crystal & space group & observed & functional & remark & result \\
\hline
Ga2Au4Ce & #139 & - & r2SCAN & - & density 13.22 g/cm³; energy above competing phases 57 meV/atom; cohesive energy 3.81 eV/atom; states at Fermi level 0.34 per eV per atom \\
PmLuO3 & Cm & - & PBEsol & 4f levels left out & calculated band gap 3.43 eV \\
Ni2LiSi & #225 & - & PBE & - & calculated band gap 0.00 eV \\
GaAgSi2P4 & #82 & - & HSEsol & - & calculated band gap 1.79 eV \\
Cu3Mn4F14 & P3 & - & r2SCAN & - & net magnetic moment 0.81 μB per atom \\
ordered Ge0.5Si0.5F4 & #215 & - & rev-vdW-DF2 & - & formation energy -2.79 eV per atom \\
NdCoGa & Pnma & - & PBE & 4f moments left out & net magnetic moment 0.00 μB per atom \\
Be3Cr2Li & #194 & - & r2SCAN & - & net magnetic moment 0.00 μB per atom \\
Zr3YSi4 & #51 & - & r2SCAN & - & formation energy -0.92 eV per atom \\
AgTlF6 & #2 & - & AFQMC on cohesion (against r2SCAN) & - & correction by AFQMC to the cohesive energy -0.18 eV per atom \\
Cu2CaTeBr2 & #14 & - & HSEsol & - & formation energy -1.20 eV per atom \\
alpha-CsCl & - & volume = 35.04 Å³/atom (diffraction) & r2SCAN & - & volume 35.5 Å³ per atom \\
BiCs & #19 & - & PBE & - & volume 53.7 Å³ per atom \\
CoTeO3 & Pnma & - & r2SCAN+rVV10 & - & largest altermagnetic splitting 0.12 eV; mean altermagnetic splitting 0.019 eV; lead of the best altermagnetic order over the best other 0.6 meV per magnetic atom \\
Zr3Si2OS3 & #129 & - & PBE & - & formation energy -1.64 eV per atom \\
BeEu2Si3 & #69 & - & r2SCAN & - & volume 20.1 Å³ per atom \\